Computed values

Within PBEsol, substitutional zinc on the aluminum site (site 1 of 2) in Ti3TaAl4 (C2/m) (site fraction 1/16) is found to have a density of states within about 0.4 eV of the Fermi level of 0.773 states/eV per atom.
A 2D slab of CaSn2Br6 (C2/m) (2 monolayers) was studied in rVV10, where its cleavage energy equals 0.24 J/m2.
Within HSE06, the (1 0 0) surface plane of CaPtCuGa2 (I-4m2) (slab thickness = 4.1 Å) (remark: doubtful) is found to have a density of states within about 0.2 eV of the Fermi level of 0.414 states/eV per atom.
The (0 1 0) surface plane of IrRhAl4 (C2/m) (slab thickness = 5.4 Å) was studied in vdW-DF3-opt2 (remark: doubtful: it includes the strain energy of another functional's geometry), where its surface energy equals 2.39 J/m2.
Within r2SCAN, the (010) surface of V5Ge (Cmmm) (18.4 Å film) is found to have a work function of 4.97 eV.
Within rVV10, V3CrSe8 (R-3m) (remark: without LO-TO splitting) is found to have a highest zone-center phonon frequency of 314 cm-1.
A neutral Cr vacancy in TaWCr2 (Fm-3m) (32-atom cell, from the pure elements) was studied in PBEsol, where its formation energy equals 2.68 eV.
Within r2SCAN, the (1 0 0) surface plane of BaSrRhO3 (C2/m) (slab thickness = 6.5 Å) is found to have a mean distance to the nearest neighbour of 2.238 Å, a distance between the film's outermost nuclei of 4.164 Å and a shortest distance between two atoms of 1.931 Å.
The (100) surface of Pt2ZnGa2 (P4/mbm) (6.9 Å film) was studied in HISS, where its density of states within about 0.2 eV of the Fermi level equals 0.229 states/eV per atom.
Within HSE06, the (0 0 1) surface plane of LiCrGe2O6 (C2/c) (slab thickness = 10.2 Å) is found to have a net magnetic moment of 0.30 μB/atom.
Within PBEsol, the (0 1 0) surface plane of OsTe2 (Pnnm) (slab thickness = 9.6 Å) is found to have a work function of 4.75 eV.
The (1 1 0) surface plane of K2LaO6At (Fm-3m) (slab thickness = 6.1 Å) was studied in HSE06, where its theoretical band gap equals 2.78 eV.
Within MACE-MPA-0 (machine-learned potential), MoCoNiSi3 (Pm) is found to have a shear modulus (Hill average) of 56.35 GPa, a Young's modulus (Hill average) of 152.9 GPa, a highest zone-centre vibration of the computed cell of 355.4 cm⁻¹, an energy of mixing from MoNi2Si3 and MoCo2Si3 in the R3m structure of -5.898 meV/atom, a Poisson's ratio (Hill average) of 0.357 and a longitudinal speed of sound in a polycrystal of 6.516 km/s.
Measurements on CuWO4 (P-1) find an ordered moment of 0.67 μB (for Cu). triclinic CuWO4 (P-1) was studied in BLYP (remark: not the ground state), where its largest spin moment on one atom equals 0.001 μB.
Ag (Fm-3m) was studied in LDA, where its density of states within about 0.2 eV of the Fermi level equals 0.268 states/eV per atom and its mean Fermi velocity equals 14.11 10⁵ m/s.
A neutral oxygen monovacancy (site 1 of 2) in La2NiGaO6 (C2/m) (supercell size: 40 atoms) was studied in HSE06, where its theoretical widest gap near the Fermi level equals 0.994 eV, its theoretical gap between filled and empty levels equals 0.071 eV and its largest spin moment on one atom equals 1.430 μB.